First-principles data

* InGaAl2P4 (space group P3m1): PW91 volume 22 Å³ per atom
* AlBP2 (space group P3m1): r2SCAN meta-GGA hole eff. mass (directional harmonic avg.) 0.430 mₑ
* MgCdZn<sub>2</sub>S<sub>4</sub> (space group P3m1, no. 156), P3m1 configuration, 10% heteroatomic pairs: WC (remark: doubtful: it includes the strain energy of another functional's geometry) total energy minus that of the P3m1 configuration in which 20% of pairs are unlike 1.073 meV atom⁻¹
* hcp Sc (space group P6<sub>3</sub>/mmc, no. 194), under 4.5 GPa: revPBE density of states N(E) averaged over approximately E<sub>F</sub> ± 0.2 eV 1.912 states/eV per atom, avg. Fermi velocity v<sub>F</sub> 2.429 10⁵ m/s
* ordered Ga<sub>0.6</sub>Al<sub>0.4</sub>As (space group R3m, no. 160): PET-OMat-S (machine-learned potential) frequency of the lowest Γ-point optical mode (negative values denote imaginary frequencies) 43.28 cm^-1
* Sc2MnS4 (space group Fd-3m), -1.6% uniaxial strain along [001]: SevenNet-0 (machine-learned potential) volume 21 Å³ per atom; vs experimental value: unstrained Sc2MnS4 (Fd-3m): volume = 21.30 Å³/atom (diffraction)
* GaSe (space group P6<sub>3</sub>/mmc, no. 194), input structure: wurtzite (B4): PBE+D3(BJ) mass per unit volume 5.029 g/cm³, average nearest-neighbor distance 2.641 Å, a-axis lattice constant 4.575 Å, unit-cell parameter c 5.418 Å, shortest interatomic distance involving Ga 2.641 Å; vs experimental value: GaSe (hexagonal, layered): density = 5.03 g/cm³
* AgBO<sub>2</sub> (space group I-42d, no. 122): DFT (PBE) volume 9 Å³ per atom
* Al4TeSe2S, sheet, +4% uniaxial strain in its plane, at right angles to a shortest lattice vector, other dimensions held: PBEsol+D3 (remark: doubtful) CBM depth below vacuum 4.0 eV
* WTiC<sub>2</sub> (space group R-3m, no. 166): PET-OMat-S (machine-learned potential) E<sub>form</sub> -0.4 eV/atom
* In<sub>2</sub>Al<sub>3</sub>As<sub>4</sub>Sb (space group R3m, no. 160): PET-OMat-S+D3(BJ) (machine-learned potential) Θ<sub>D</sub> (elastic) 283.4 K
* ScAlN2 (space group C2/m): DFT-LDA calculated direct band gap 1.579 eV
* Ba<sub>3</sub>ZnP<sub>2</sub>S (space group P4/mmm, no. 123), under 0.5 GPa: PBE0 calculated direct band gap 2.155 eV
* Sr<sub>2</sub>TiSnO<sub>6</sub> (space group Pmm2, no. 25): GW (G0W0 from PBE) calculated band gap 4.0 eV
* TiHf2NbSe8 (space group Cmm2): DFT (PBEsol) E<sub>form</sub> -1.0 eV/atom
* NbVN<sub>2</sub> (space group Pmm2, no. 25), +0.8% (001) biaxial strain: DFT (PBE) maximum first-shell bond length around nitrogen 2.195 Å, out-of-plane strain normal to (001) -0.420 %
* In4Te2SeS (space group Fmm2), +2% biaxial strain in the (010) plane: DFT (PBEsol) total energy per atom referenced to zero strain 3.717 meV atom⁻¹, mean biaxial stress (tension positive) 1.166 GPa
* ordered Sn<sub>0.5</sub>Ge<sub>0.5</sub>O<sub>2</sub> (space group Cmmm, no. 65), biaxially strained by +3% in the (001) plane, cell otherwise fixed: HSE03 calculated band gap 2.0 eV
* ordered InTe<sub>0.5</sub>Se<sub>0.5</sub> (space group P4/mmm, no. 123), under 3 GPa: TPSS calculated band gap 0.0 eV
* Cu<sub>3</sub>AgBr<sub>4</sub> (space group P-43m, no. 215): DFT-LDA E<sub>form</sub> -0.4 eV/atom
* CdMnSe<sub>2</sub> (space group Cm, no. 8), -0.8% (010) biaxial strain: DFT (PBEsol) electron effective mass m* 0.17 mₑ
* Li<sub>3</sub>TaNb<sub>2</sub>O<sub>9</sub> (space group Cm, no. 8): DFT (PBEsol) electron effective mass m* 0.78 mₑ
* CdGeBr<sub>6</sub> (space group R3, no. 146): PBE+D3(BJ) B<sub>0</sub> 14 GPa
* Rb<sub>2</sub>PbCdCl<sub>6</sub> (space group P4/mmm, no. 123): AM05 E<sub>form</sub> -1.5 eV/atom